Calculated properties

Task: estimate the DFT (PBE) result for Sc2GaAlO6 (R3).
Answer: volume 10.6 Å³ per atom

Q: What does r2SCAN meta-GGA give for β-quartz GeO2 (P6222)?
A: The volume is 16.4 Å³ per atom.
As measured, GeO2 (P42/mnm) has a volume of 9.21 Å³/atom (diffraction).

Task: estimate the PET-OMat-S (machine-learned potential) result for SnSi₃ (R3m).
Answer: volume 23.9 Å³ per atom

Task: estimate the PET-OMat-S (machine-learned potential) result for GeSi₃ (P2/m).
Answer: volume 21.1 Å³ per atom

Task: estimate the DFT (PBEsol) result for WTa₂CN₂ (Amm2).
Answer: volume 10.5 Å³ per atom

Task: estimate the DFT (PBEsol) result for MoW₂ (I4/mmm).
Answer: volume 15.6 Å³ per atom

Task: estimate the DFT (PBEsol) result for TiZrSi₂ (Pmc2₁).
Answer: volume 16.0 Å³ per atom

Q: What does r2SCAN meta-GGA give for monoclinic Ag₂CO₃?
A: The volume is 12.5 Å³ per atom.
Measurements on it find a volume of 12.57 Å³/atom (diffraction).

Task: estimate the DFT (PBEsol) result for InAsSb₂Se₂Te₄ (Imm2).
Answer: volume 27.4 Å³ per atom

Task: estimate the DFT (PBE) result for Ga₃NPAs (P3m1).
Answer: volume 18.6 Å³ per atom

Task: estimate the DFT (PBE) result for Ge₂HfSiN₄O₂ (P1).
Answer: volume 15.2 Å³ per atom

Task: estimate the DFT (PBE) result for WTaGe₂Si₂ (C2/m).
Answer: volume 15.1 Å³ per atom

Task: estimate the DFT (PBEsol) result for Al₃P₂As (Imm2).
Answer: volume 21.3 Å³ per atom

Q: What does DFT-LDA give for AuNiMn₂ (P4/mmm)?
A: The volume is 13.2 Å³ per atom.

Task: estimate the r2SCAN meta-GGA result for half-Heusler FeTaSb.
Answer: volume 17.3 Å³ per atom

Task: estimate the PET-MAD-S 1.6+D3(BJ) (machine-learned potential) result for BiSbSeTe₂ (C2/m).
Answer: volume 31.7 Å³ per atom

Task: estimate the DFT (PBEsol) result for SnAl₃Y₂Si (Cm).
Answer: volume 20.4 Å³ per atom

Task: estimate the DFT (PBEsol) result for Cs2SnGeBr4Cl2 (Pmmm).
Answer: volume 34.2 Å³ per atom

Q: What does rev-vdW-DF2 give for Sb₄SeTe₅ (C2/m)?
A: The volume is 31.8 Å³ per atom.

Task: estimate the PW91 result for Ti₂PbCaO₅S (Amm2).
Answer: volume 15.1 Å³ per atom

Task: estimate the MACE-MPA-0 (machine-learned potential) result for Pt₄Os (R-3m).
Answer: volume 15.3 Å³ per atom

Q: What does r2SCAN meta-GGA give for Be6P2BiAs (Fmm2)?
A: The volume is 15.1 Å³ per atom.

Q: What does DFT (PBEsol) give for YKS₂ (R-3m)?
A: The volume is 25.1 Å³ per atom.
When it is measured, the volume is 25.54 Å³/atom (293 K, diffraction).

Q: What does PET-OMat-S (machine-learned potential) give for Co₄Ru (C2/m)?
A: The volume is 11.5 Å³ per atom.

Task: estimate the DFT (PBEsol) result for L12 PtPd₃.
Answer: volume 14.7 Å³ per atom

Task: estimate the DFT (PBEsol) result for Ga₂In₄As₂PSb₃ (C2).
Answer: volume 28.6 Å³ per atom

Q: What does DFT (PBEsol) give for Sn₃Ba (P6₃/mmc)?
A: The volume is 30.5 Å³ per atom.
As measured, it has a volume of 30.93 Å³/atom (120 K, diffraction).

Q: What does rigid-ion Morse (force field) give for Zn₃MgO₄ (Amm2)?
A: The volume is 12.3 Å³ per atom.

Task: estimate the PET-OMat-S (machine-learned potential) result for InAlAg₂Te₄ (C2).
Answer: volume 33.2 Å³ per atom

Q: What does MACE-MPA-0 (machine-learned potential) give for Hf2WTiC4 (C2/m)?
A: The volume is 11.3 Å³ per atom.

Q: What does MACE-MPA-0 (machine-learned potential) give for CsRbY2Cd2N4 (P222)?
A: The volume is 25.7 Å³ per atom.

Task: estimate the PET-OMAD-S (machine-learned potential) result for Ta₂O₅ (Cmmm).
Answer: volume 13.8 Å³ per atom
As measured, Ta2O5 (Pmmm) has a volume of 12.73 Å³/atom (diffraction).